First-principles data

InF3 (indium(III) fluoride) (space group Pm-3m, #221) / MACE-MPA-0+D3(BJ) (machine-learned potential) (remark: without LO-TO splitting) / highest phonon wavenumber at q = 0 (without LO–TO splitting) 521 cm-1
MgAgAs-type ErNiSb, -0.75% biaxial strain in the (001) plane / PET-OMat-S (machine-learned potential) / cell volume per atom 20.7 Å3/atom; vs lab value: unstrained ErNiSb (F-43m): volume = 20.55 Å³/atom (diffraction)
Bi2RuFeO6 (space group C2/m, #12), at 3 GPa / r2SCAN / cell parameter a 5.852 Å / b 5.406 Å / c-axis lattice parameter 7.857 Å / crystallographic density Dx 8.965 g/cm³ / mean NN distance 2.021 Å / shortest center-to-vertex distance in the Bi coordination polyhedron 2.186 Å
TiSnS2Se2, freestanding sheet, -0.5% biaxial strain in its plane / LDA / calculated band-gap energy 0.00 eV
rocksalt indium(III) nitride (space group Fm-3m, #225), +0.75% uniaxial strain along [001] / GFN1-xTB (tight binding) / strain energy per atom 0.762 meV/atom / σ_uniaxial (tensile > 0) 2.062 GPa
Pb2SnZrO6 (space group Fm-3m, #225) / mBJ / conduction-band effective mass 0.34 m₀
Ba2LaTaO6 (space group R-3, #148), +2% biaxial strain in the (0001) plane / PBE / cell parameter a 6.324 Å / c-axis lattice parameter 14.67 Å / crystallographic density Dx 6.769 g/cm³ / mean NN distance 2.225 Å / shortest center-to-vertex distance in the O coordination polyhedron 2.032 Å / first-shell O bond distance (max.) 2.032 Å
Co2Ni2Si7Ge (space group Fmm2) / r2SCAN / near-Fermi-level density of states (DOS, window half-width ≈ 0.4 eV) 0.184 states/eV per atom
PdCr2RuP4 (space group P-3m1) / revTPSS / near-Fermi-level density of states (DOS, window half-width ≈ 0.2 eV) 0.552 states/eV per atom
SnPtS2Se2 (space group P2/m, #10) / PBE+D3(BJ) (remark: doubtful: the gap is so narrow that the bands may be inverted) / conduction-band effective mass 0.63 m₀
AuPdZn2 (space group Fm-3m, #225) / PBEsol / near-Fermi-level density of states (DOS, window half-width ≈ 0.2 eV) 0.309 states/eV per atom / mean Fermi velocity ⟨vF⟩ 11.43 10⁵ m/s
Fe3GaC (space group Pm-3m) / PBEsol / near-Fermi-level density of states (DOS, window half-width ≈ 0.2 eV) 0.889 states/eV per atom / spin polarisation near the Fermi level -58.55 % / shear modulus (VRH average) 107.5 GPa / Young's modulus (Voigt–Reuss–Hill average) 282.3 GPa / elastic modulus C11 498.8 GPa / elastic modulus C12 127.4 GPa
Ge5Sn (space group I-4m2), +0.75% uniaxial strain along [001] / PBEsol / cell parameter a 4.110 Å / c-axis lattice parameter 17.66 Å / crystallographic density Dx 5.365 g/cm³ / mean NN distance 2.508 Å / shortest center-to-vertex distance in the Sn coordination polyhedron 2.609 Å / first-shell Sn bond distance (max.) 2.609 Å
Sb2S3 (antimony(III) sulfide) (space group R-3m, #166) / PBE+D3(BJ) / bulk elastic modulus 38 GPa; vs lab value: Sb2S3 (Pnma): bulk modulus = 27.2 GPa (300 K, synchrotron powder XRD)
SnSi11 (space group Cm, #8), +3% biaxial strain in the (001) plane / PBEsol / cell volume per atom 21.8 Å3/atom
NbWSe4 (space group C2/m), +1% biaxial strain in the (100) plane / PBE+D3(BJ) / cell volume per atom 20.8 Å3/atom
MgZnTe2 (space group P3m1, #156), +2.4% biaxial strain in the (0001) plane, other dimensions held / PBE+D3 / conduction-band effective mass 0.12 m₀
HfWSe2Te2 (space group P2/m) / r2SCAN / mean distance between the tungsten site and the 6 closest atoms 2.644 Å
Cd6ZnSTe6 (space group Cm, #8), -0.5% biaxial strain in the (100) plane / PBEsol / reciprocal of the direction-averaged inverse hole effective mass 0.145 m₀ / strain energy per atom 0.483 meV/atom / average in-plane stress (σxx + σyy)/2 (tensile > 0) -0.379 GPa
NiFe7B4 (space group Cmm2, #35) / vdW-DF-cx / near-Fermi-level density of states (DOS, window half-width ≈ 0.4 eV) 0.810 states/eV per atom / spin polarisation near the Fermi level -10.80 % / max. atomic spin moment ms 1.828 μ_B
Ga2Al2N3As (space group Cm, #8) / PET-OMAD-S (machine-learned potential) / cell volume per atom 13.4 Å3/atom
alpha-cristobalite silicon dioxide (space group P4_12_12, #92) / HSE06@PBE / calculated band-gap energy 7.33 eV; vs lab value: SiO2 (amorphous, fused silica): band gap = 9.0 eV (298 K)
GaAlO3 (space group R3m, #160) / PBEsol / bulk elastic modulus 215 GPa
Cs2CdPbF6 (space group Fm-3m) / LDA / calculated direct band gap 4.453 eV
Ge2SSe, freestanding sheet / PBE (remark: without LO-TO splitting) / highest phonon wavenumber at q = 0 (without LO–TO splitting) 311 cm-1
NbV2W3 (space group Cmmm, #65) / SevenNet-l3i5 (machine-learned potential) / cell volume per atom 15.6 Å3/atom
Zn2BiNbN4 (space group Pm) / PBEsol / lowest zone-centre optic mode frequency (negative when imaginary) 72.06 cm-1
ScAlN2 (space group R-3m, #166), +3% uniaxial strain along [11-20] / r2SCAN / reciprocal of the direction-averaged inverse hole effective mass 0.480 m₀ / strain energy per atom 10.56 meV/atom / σ_uniaxial (tensile > 0) 11.04 GPa
CdZnO2 (space group P-4m2, #115) / PET-MAD-S 1.6 (machine-learned potential) / lowest zone-centre optic mode frequency (negative when imaginary) 100.5 cm-1
beta-titanium / PBEsol (remark: doubtful: the cell is unstable against strain in DFT) / elastic modulus C11 99.87 GPa / elastic modulus C12 119.7 GPa / elastic modulus C44 38.82 GPa
BaAl2ZrO6 (space group P4/mmm) / r2SCAN / conduction-band effective mass 0.65 m₀
cubic perovskite CaCoO3 / PBE+U / near-Fermi-level density of states (DOS, window half-width ≈ 0.2 eV) 0.589 states/eV per atom / spin polarisation near the Fermi level -71.19 % / max. atomic spin moment ms 2.188 μ_B